Within rev-vdW-DF2, InGaS2Se (No. 36) is found to have a mean atomic volume of 23.6 Å³ per atom.

Pb4SnSe3Te2 (No. 166) was studied in PBE0, where its mean atomic volume equals 31.0 Å³ per atom.

Within rVV10, CBr4N2S3 (No. 33) (P = 1 GPa) is found to have a mean atomic volume of 22.4 Å³ per atom.

MoIrCo6 (P4/mmm) was studied in GGA-PBEsol, where its mean atomic volume equals 11.2 Å³ per atom.

the ruthenium tantalum carbide Ru2Ta2C3 (No. 12) was studied in HSE03, where its mean atomic volume equals 11.6 Å³ per atom.

AuAg4CuSn4 (Pm) (+1% biaxial strain in the (100) plane) was studied in SevenNet-l3i5 (machine-learned potential), where its mean atomic volume equals 22.1 Å³ per atom.

Within MACE-MPA-0 (machine-learned potential), alpha-NbO2 (I41/a) (+0.5% biaxial strain in the (001) plane) is found to have a mean atomic volume of 12.3 Å³ per atom. Experiment gives unstrained NbO2 (I41/a) a volume of 11.72 Å³/atom (diffraction).

Within r²SCAN, La2BiAs (P4/mmm) is found to have a mean atomic volume of 33.4 Å³ per atom.

Cd2HgS2Te (No. 119) was studied in Stillinger-Weber (force field), where its mean atomic volume equals 27.7 Å³ per atom.

YCu2BiO2Se2 (No. 35) (P = 10 GPa) was studied in r²SCAN, where its mean atomic volume equals 15.3 Å³ per atom.

CuZnS2O8 (No. 12) was studied in HSE, where its mean atomic volume equals 11.4 Å³ per atom.

Within rev-vdW-DF2, SiSb2Te4 (R3m) (R3m order with 10% unlike pairs) is found to have a mean atomic volume of 29.9 Å³ per atom.

the hafnium zirconium molybdenum oxide HfZrMo4O16 (No. 5) (-1% (001) biaxial strain) was studied in PET-OMAD-S (machine-learned potential), where its mean atomic volume equals 12.7 Å³ per atom.

Within r2SCAN+D3(BJ), C3H9ClSn (No. 11) is found to have a mean atomic volume of 11.6 Å³ per atom.

the tin hafnium lead oxide Sn2HfPbO6 (No. 146) was studied in rev-vdW-DF2, where its mean atomic volume equals 17.8 Å³ per atom.

C10H10O2S2 (No. 15) (+0.75% (010) biaxial strain) was studied in PET-OMAD-S+D3(BJ) (machine-learned potential), where its mean atomic volume equals 9.8 Å³ per atom. When unstrained C10H10O2S2 (C2/c) is measured, the volume is 10.54 Å³/atom (153 K, diffraction).

FeS2I (No. 12) (+4.5% (001) biaxial strain) was studied in GGA-PBEsol, where its mean atomic volume equals 20.7 Å³ per atom.

Na2AsGeH (P21/m) was studied in r2SCAN+rVV10, where its mean atomic volume equals 19.6 Å³ per atom.

Within PET-OMAD-S (machine-learned potential), Al3N2As (No. 119) (+1.5% (001) biaxial strain) is found to have a mean atomic volume of 13.9 Å³ per atom.

the bismuth molybdenum oxide Bi2Mo2O7 (No. 227) was studied in GGA-PBEsol, where its mean atomic volume equals 12.9 Å³ per atom.

Within r²SCAN, ordered Ta0.5Nb0.5O2 (No. 31) (P = 5 GPa) is found to have a mean atomic volume of 11.6 Å³ per atom.

Within SevenNet-l3i5 (machine-learned potential), the cobalt iron nickel sulfide Co2FeNiS6 (No. 146) (uniaxial strain ε = -0.75% along [0001]) is found to have a mean atomic volume of 14.1 Å³ per atom.

Within MACE-MPA-0 (machine-learned potential), B-Ta2O5 (C2/c) (-4.5% uniaxial strain along [100]) is found to have a mean atomic volume of 12.1 Å³ per atom. Measurements on unstrained Ta2O5 (Pmmm) find a volume of 12.73 Å³/atom (diffraction).

Within PET-OMat-S (machine-learned potential), the nickel zinc arsenide NiZnAs (No. 129) is found to have a mean atomic volume of 14.8 Å³ per atom.